Simulation summary

Task: estimate the r2SCAN result for tetragonal K$_{3}$AlH$_{6}$ (space group I4/mmm).
Answer: average volume per atom 15.4 Å^3/atom

Q: What does r²SCAN+U give for rhombohedral NiIrF$_{6}$ (space group R$\bar{3}$)?
A: The average volume per atom is 12.1 Å^3/atom.

Q: What does r2SCAN give for tetragonal RaPb$_{4}$WO$_{8}$ (space group I$\bar{4}$)?
A: The average volume per atom is 20.7 Å^3/atom.

Q: What does r2SCAN give for orthorhombic SrMgAl (space group Pnma)?
A: The average volume per atom is 28.9 Å^3/atom.

Task: estimate the r2SCAN result for cubic FePd$_{3}$B (space group Pm$\bar{3}$m).
Answer: average volume per atom 14.0 Å^3/atom

Task: estimate the PBE result for tetragonal SrMg$_{2}$As$_{2}$ (space group I4/mmm).
Answer: average volume per atom 24.7 Å^3/atom

Q: What does r2SCAN give for tetragonal BaSiO$_{3}$ (space group I$\bar{4}$)?
A: The average volume per atom is 16.6 Å^3/atom.

Task: estimate the PBE result for hexagonal K$_{3}$SbS$_{3}$ (space group P6$_{3}$).
Answer: average volume per atom 35.1 Å^3/atom

Task: estimate the r²SCAN+U+rVV10 result for monoclinic FeTiF$_{8}$ (space group C2/m).
Answer: average volume per atom 12.2 Å^3/atom

Task: estimate the r2SCAN result for LiMnIrSb (space group F-43m).
Answer: average volume per atom 15.4 Å^3/atom

Task: estimate the PBE result for tetragonal PaNTe (space group P4/nmm).
Answer: average volume per atom 22.9 Å^3/atom

Q: What does PBE give for orthorhombic KCu$_{2}$NbS$_{4}$ (space group Ama2)?
A: The average volume per atom is 24.5 Å^3/atom.

Task: estimate the r2SCAN result for rhombohedral UB$_{2}$C (space group R$\bar{3}$m).
Answer: average volume per atom 11.3 Å^3/atom

Task: estimate the r2SCAN result for ferroelectric LiNbO3 (space group R3c).
Answer: average volume per atom 10.6 Å^3/atom
When LiNbO3 (R3c) is measured, the volume is 10.55 Å³/atom (diffraction).

Q: What does r²SCAN+rVV10 give for CsNaVSe3 (space group Cmcm)?
A: The average volume per atom is 29.0 Å^3/atom.

Task: estimate the PBE result for Na3BiO4 (space group C2/c).
Answer: average volume per atom 13.6 Å^3/atom
When Na3BiO4 (P2/c) is measured, the volume is 13.08 Å³/atom (diffraction).

Task: estimate the r2SCAN result for monoclinic Mg$_{2}$GeSiP$_{4}$ (space group Pc).
Answer: average volume per atom 21.6 Å^3/atom

Q: What does r²SCAN+D4 give for ε-Bi$_{2}$O$_{3}$?
A: The average volume per atom is 17.6 Å^3/atom.
In experiments on it, the volume is 17.62 Å³/atom (293 K, diffraction).

Q: What does r²SCAN+U+rVV10 give for orthorhombic MnWI$_{5}$ (space group Ama2)?
A: The average volume per atom is 39.5 Å^3/atom.

Task: estimate the r2SCAN result for trigonal HfRuRh$_{2}$ (space group P3$_{1}$21).
Answer: average volume per atom 15.1 Å^3/atom

Task: estimate the r2SCAN result for cubic Y2MnH6 (space group Fm-3m, cubic).
Answer: average volume per atom 9.2 Å^3/atom

Q: What does r2SCAN give for hexagonal Pd$_{6}$Ge$_{2}$P (space group P$\bar{6}$)?
A: The average volume per atom is 14.8 Å^3/atom.

Task: estimate the HSE06 result for tetragonal ZnFe$_{2}$Se$_{4}$ (space group I$\bar{4}$).
Answer: average volume per atom 24.5 Å^3/atom

Task: estimate the r2SCAN result for PbWO4 (space group I41/amd).
Answer: average volume per atom 17.3 Å^3/atom
Experimentally, PbWO4 (I41/a) has a volume of 14.91 Å³/atom (1 K, diffraction).

Q: What does r²SCAN+U give for triclinic AgVF$_{7}$ (space group P$\bar{1}$)?
A: The average volume per atom is 13.7 Å^3/atom.

Q: What does r2SCAN give for hexagonal SrNbB$_{4}$ (space group P6/mmm) (no spin)?
A: The average volume per atom is 11.2 Å^3/atom.

Q: What does PBE give for Pr2GeCl2 (space group P-3m1)?
A: The average volume per atom is 32.2 Å^3/atom.

Q: What does PBE give for Cs2SnI6 (space group Fm-3m)?
A: The average volume per atom is 48.5 Å^3/atom.
In the lab, it shows a volume of 43.67 Å³/atom (293 K, diffraction).

Task: estimate the r²SCAN+U result for monoclinic Ca$_{2}$HfVO$_{6}$ (space group P2$_{1}$/c).
Answer: average volume per atom 11.7 Å^3/atom

Q: What does r²SCAN+rVV10 give for Rb2HgSe (space group Fm-3m)?
A: The average volume per atom is 33.9 Å^3/atom.

Task: estimate the r²SCAN+rVV10 result for trigonal MnS (space group P$\bar{3}$m1).
Answer: average volume per atom 20.0 Å^3/atom
Experimentally, MnS (F-43m) has a volume of 21.95 Å³/atom (diffraction).

Task: estimate the PBE result for K2LiCoH6 (space group P-3m1).
Answer: average volume per atom 13.2 Å^3/atom